First-principles data

When PdRb2S2 [Cmc2_1, no. 36] is calculated with r2SCAN meta-GGA (remark: doubtful), the harmonic average of the effective mass of holes over crystal directions is 1.512 m_e.

When titanium [P6/mmm, no. 191] (ε_[0001] = +1%, uniaxial) is calculated with TPSS, the volume per atom is 16.8 Å³ per atom. In the lab, unstrained Ti (P63/mmc) shows a volume of 17.64 Å³/atom (diffraction).

When ordered Mg0.25Cd0.75S [R-3m, no. 166] is calculated with r2SCAN meta-GGA, the ΔE_f is -0.94 eV per atom.

When In2CuNi2Pd [Cmmm, no. 65] is calculated with PET-OMat-S (machine-learned potential) (remark: without LO-TO splitting), the highest Γ-point phonon frequency is 248 cm⁻¹.

We ran DFT (PBEsol) on CuPd2CaSrGe3 [P1, no. 1] (+2% [001] uniaxial strain, lateral dimensions fixed) and found that its DOS within ~0.4 eV of E_F is 0.577 states/eV per atom, its strain energy per atom is 3.035 meV atom⁻¹ and its uniaxial stress σ (positive in tension) is 2.417 GPa.

When gold is calculated with r2SCAN meta-GGA, the volume per atom is 17.6 Å³ per atom. When Au (Fm-3m) is measured, the volume is 16.96 Å³/atom (diffraction).

We ran GW (G0W0 from r2SCAN) on a sheet of Sn2SeTe (+2.4% biaxial strain in its plane) and found that its calculated VBM–CBM gap is 1.27 eV.

When Al2ZnTa [P4/mmm, no. 123] is calculated with optB88-vdW, the DOS within ~0.2 eV of E_F is 0.444 states/eV per atom and the mean Fermi speed is 5.978 10⁵ m/s.

When ordered Ge1.5Si1.5C2 [Imm2, no. 44] ([010]–[100] shear strain: +2.25%) is calculated with r2SCAN+D3(BJ), the DOS within ~0.2 eV of E_F is 0.116 states/eV per atom.

We ran PET-MAD-S 1.6 (machine-learned potential) on InNbF3 [Pm-3m, no. 221] (remark: doubtful: the cell is unstable against strain in DFT) and found that its elastic stiffness constant C11 is 104.9 GPa, its elastic stiffness constant C12 is 39.14 GPa and its elastic stiffness constant C44 is -16.34 GPa.

We ran r2SCAN meta-GGA on Nb3TiCN3 [P3m1, no. 156] and found that its unit-cell edge length a is 3.052 angstrom, its unit cell dimension c is 10.65 angstrom, its crystallographic density D_x is 7.356 g cm⁻³, its ⟨d_NN⟩ is 2.177 angstrom, its shortest center-to-vertex distance in the Ti coordination polyhedron is 2.101 angstrom and its first-shell Ti bond distance (max.) is 2.260 angstrom.

When AlO [Imm2] (on the lattice of GaO) is calculated with HSE06 hybrid DFT, the calculated direct band gap is 3.679 eV, the modulus of rigidity (Hill average) is 50.32 GPa, the VRH-averaged elastic modulus E is 127.3 GPa, the Poisson's ratio ν_H in the Hill approximation is 0.265, the aggregate compressional wave velocity V_P is 8.277 km s⁻¹ and the v_t (polycrystal) is 4.679 km s⁻¹.